When TaNbV2O10 in Pm (-2.4% biaxial strain in the (100) plane) is calculated with PET-OMAD-S (machine-learned potential), the volume is 13 Å³/atom. We ran PBE+D3(BJ) on Bi2TeSe in P3m1 (-1.5% uniaxial strain along [1-100]) and found that its volume is 31 Å³/atom. We ran PBE+D3(BJ) on Cd2SeTe in R3m, #160 (biaxial ε∥ = -1%, (0001) plane) and found that its volume is 32 Å³/atom. When BaSr2Zr3O9 in P4/mmm, #123 is calculated with r2SCAN meta-GGA, the volume is 14 Å³/atom. We ran PET-OMAD-S (machine-learned potential) on Y2AgO4 in I4/mmm, #139 (under an applied pressure of 8 GPa) and found that its volume is 12 Å³/atom. When rock-salt tin(II) selenide in Fm-3m, #225 is calculated with DFT-LDA, the volume is 26 Å³/atom. Experiment gives SnSe (Fm-3m) a volume of 27.27 Å³/atom (diffraction). When BAlAsSb in P3m1, #156 (under an applied pressure of 4 GPa) is calculated with CHGNet 0.3.0 (machine-learned potential), the volume is 20 Å³/atom. When Pt2Mo-type VNi2 (biaxial ε∥ = +0.75%, (010) plane) is calculated with PET-OMAD-S (machine-learned potential), the volume is 11 Å³/atom. In experiments on unstrained VNi2 (Immm), the volume is 11.57 Å³/atom (diffraction). When HfZrSnS6 in P3m1, #156 (biaxial ε∥ = +1%, (0001) plane) is calculated with PBE+D3(BJ), the volume is 22 Å³/atom. We ran GGA-PBE on Pb2SnTiO6 in R3m, #160 (uniaxial strain ε = +1.6% along [0001]) and found that its volume is 14 Å³/atom. When full-Heusler MnCo2Ge is calculated with GGA-PBEsol, the volume is 11 Å³/atom. When RuCuAl4 in P4/mmm, #123 (biaxial ε∥ = +0.75%, (110) plane) is calculated with PET-OMAD-S (machine-learned potential), the volume is 16 Å³/atom. When Li3Mn2FeO6 in C2/m, #12 is calculated with PBE+U, the volume is 9 Å³/atom. We ran PBE+D3 on CdZnTe2 in Pmn21, #31 (biaxial ε∥ = +2%, (001) plane) and found that its volume is 32 Å³/atom. When L10 iron platinum in P4/mmm, #123 (under an applied pressure of 10 GPa) is calculated with GGA-PBEsol, the volume is 13 Å³/atom. Experiment gives FePt (P4/mmm) at ambient pressure a volume of 13.70 Å³/atom (diffraction). We ran r2SCAN meta-GGA on SrCu2Sb2 in P4/nmm (+1% biaxial strain in the (001) plane) and found that its volume is 23 Å³/atom. We ran r2SCAN meta-GGA on GaAlN2 in R3m, #160 and found that its volume is 11 Å³/atom. When zinc-blende SiSn is calculated with r2SCAN meta-GGA, the volume is 27 Å³/atom. We ran SevenNet-l3i5 (machine-learned potential) on Au2AgSn in P-6m2, #187 (biaxial ε∥ = -0.8%, (0001) plane) and found that its volume is 22 Å³/atom. When TiIr3O8 in C2/m is calculated with PBEsol+U, the volume is 11 Å³/atom. We ran GFN1-xTB (tight binding) on Ir11Ni in P-6m2, #187 and found that its volume is 15 Å³/atom. When Al2NP in R-3m is calculated with MACE-MPA-0 (machine-learned potential), the volume is 12 Å³/atom. When B11 TiAg (under an applied pressure of 1.5 GPa) is calculated with EAM (force field), the volume is 17 Å³/atom. As measured, TiAg (P4/mmm) at ambient pressure has a volume of 17.17 Å³/atom (diffraction). We ran AM05 on CaMgAsI in Pmm2, #25 (biaxial ε∥ = +3%, (001) plane) and found that its volume is 37 Å³/atom.